Computed values

Sn2GeSi (R3m), -3% uniaxial strain along [0001] by LDA → lattice constant a 4.255 Å, lattice constant c 20.52 Å, density 5.237 g/cm³, mean distance to the nearest neighbour 2.545 Å, shortest distance from Ge to its first shell of neighbours 2.527 Å, longest distance from Ge to its first shell of neighbours 2.589 Å
InGa2N3 (R3, rhombohedral), (0001) plane strained biaxially by -1.2% by PBE → lattice constant a 5.717 Å, lattice constant c 16.42 Å, density 6.352 g/cm³, mean distance to the nearest neighbour 1.988 Å, shortest distance from Ga to its first shell of neighbours 1.930 Å, longest distance from Ga to its first shell of neighbours 2.047 Å
PdNiGeSi (Pm, monoclinic) by r2SCAN → lattice constant a 5.474 Å, lattice constant b 3.434 Å, lattice constant c 11.96 Å, density 7.853 g/cm³, mean distance to the nearest neighbour 2.364 Å, β of the conventional cell 90.06 °
VNb2TaO8 (Pm, monoclinic) by PBEsol → lattice constant a 4.788 Å, lattice constant b 2.957 Å, lattice constant c 9.579 Å, density 6.682 g/cm³, mean distance to the nearest neighbour 1.968 Å, β of the conventional cell 90.40 °
V3Pd12Ga (P-6m2, hexagonal) by PBE → lattice constant a 5.523 Å, lattice constant c 8.980 Å
AlB2P3 (Cmcm) by rev-vdW-DF2 → lattice constant a 3.384 Å, lattice constant b 18.32 Å, lattice constant c 6.929 Å, density 2.188 g/cm³, mean distance to the nearest neighbour 1.919 Å, shortest distance from B to its first shell of neighbours 1.850 Å
TaWAs2Cl2 (P-6m2, hexagonal), under an applied pressure of 2 GPa by PBE+D3(BJ) → lattice constant a 3.002 Å, lattice constant c 13.67 Å, density 9.115 g/cm³, mean distance to the nearest neighbour 2.616 Å, shortest distance from W to its first shell of neighbours 2.525 Å, longest distance from W to its first shell of neighbours 2.525 Å
GaAl2B2As5 (Imm2, orthorhombic) by r2SCAN → lattice constant a 3.724 Å, lattice constant b 3.732 Å, lattice constant c 27.24 Å, density 4.561 g/cm³, mean distance to the nearest neighbour 2.288 Å, shortest distance from As to its first shell of neighbours 2.180 Å
Sr4MnO6 (R-3c) by PBE+U → lattice constant a 9.744 Å, lattice constant c 11.98 Å
B13Ge2 (R-3m, rhombohedral) by r2SCAN → lattice constant a 6.291 Å, lattice constant c 12.24 Å, density 3.394 g/cm³, mean distance to the nearest neighbour 1.798 Å
Li4Co3OF8 (Cm, monoclinic), (100) plane strained biaxially by -1% by r2SCAN → lattice constant a 9.665 Å, lattice constant b 2.792 Å, lattice constant c 11.18 Å, density 4.186 g/cm³, mean distance to the nearest neighbour 1.982 Å, shortest distance from F to its first shell of neighbours 1.924 Å
K2NiVF7 (Imma, orthorhombic) by PBE+U → lattice constant a 7.640 Å, lattice constant b 10.72 Å, lattice constant c 8.084 Å
Mo2SSe2Te (P21/m) by r2SCAN+D3(BJ) → lattice constant a 5.738 Å, lattice constant b 3.326 Å, lattice constant c 13.56 Å, density 6.550 g/cm³, mean distance to the nearest neighbour 2.492 Å, β of the conventional cell 93.17 °
ZrTi2O6 (C2, monoclinic) by PBEsol → lattice constant a 10.34 Å, lattice constant b 5.724 Å, lattice constant c 6.403 Å, density 2.481 g/cm³, mean distance to the nearest neighbour 1.824 Å, β of the conventional cell 91.00 °; vs measured: ZrTi2O6 (srilankite, Pbcn): density 4.77 g/cm³
ScVMnCo (P4mm) by PBEsol → lattice constant a 2.926 Å, lattice constant c 6.058 Å, density 6.714 g/cm³, mean distance to the nearest neighbour 2.496 Å
elpasolite Rb2KInF6 by r2SCAN → lattice constant a 9.126 Å, density 3.835 g/cm³, mean distance to the nearest neighbour 2.349 Å; vs measured: a = 9.091 Å (298 K, X-ray powder diffraction)
Re2WMoTe8 (Pm), at 3 GPa by PBE+D3(BJ) → lattice constant a 6.261 Å, lattice constant b 3.389 Å, lattice constant c 13.14 Å, density 10.02 g/cm³, mean distance to the nearest neighbour 2.685 Å, shortest distance from Te to its first shell of neighbours 2.645 Å
TbMn4Co5Ge4 (I4/mcm, tetragonal) by PBE → lattice constant a 8.029 Å, lattice constant c 11.74 Å
Mg2AsI (R3m, rhombohedral) by PBEsol → lattice constant a 4.420 Å, lattice constant c 22.14 Å, density 3.331 g/cm³, mean distance to the nearest neighbour 2.609 Å, shortest distance from I to its first shell of neighbours 2.942 Å, longest distance from I to its first shell of neighbours 3.305 Å
Hf6CN5 (C2/m, monoclinic), uniaxial [100] strain of +0.8% by r2SCAN → lattice constant a 14.11 Å, lattice constant b 3.200 Å, lattice constant c 6.401 Å, density 13.63 g/cm³, mean distance to the nearest neighbour 2.247 Å, shortest distance from Hf to its first shell of neighbours 2.235 Å
Cd3HgS3Se (Pm, monoclinic), uniaxial [001] strain of -1.5% by PBEsol → lattice constant a 6.842 Å, lattice constant b 4.214 Å, lattice constant c 7.132 Å, density 5.758 g/cm³, mean distance to the nearest neighbour 2.541 Å, shortest distance from Hg to its first shell of neighbours 2.534 Å
rutile WO2, (001) plane strained biaxially by +3% by LDA → lattice constant a 5.086 Å, lattice constant c 2.625 Å, density 10.55 g/cm³, mean distance to the nearest neighbour 2.009 Å, shortest distance from W to its first shell of neighbours 2.009 Å, longest distance from W to its first shell of neighbours 2.060 Å; vs measured: unstrained WO2 (monoclinic, P21/c): density 10.82 g/cm³ (X-ray density)
Ta3NbC4 (Pm-3m) by PBE → lattice constant a 4.479 Å, density 12.64 g/cm³, mean distance to the nearest neighbour 2.239 Å, shortest distance from Ta to its first shell of neighbours 2.239 Å, longest distance from Ta to its first shell of neighbours 2.239 Å
FePtPdNi (Pmmm) by PBE → lattice constant a 3.682 Å, lattice constant b 3.847 Å, lattice constant c 3.866 Å, density 12.62 g/cm³, mean distance to the nearest neighbour 2.663 Å, shortest distance from Pd to its first shell of neighbours 2.663 Å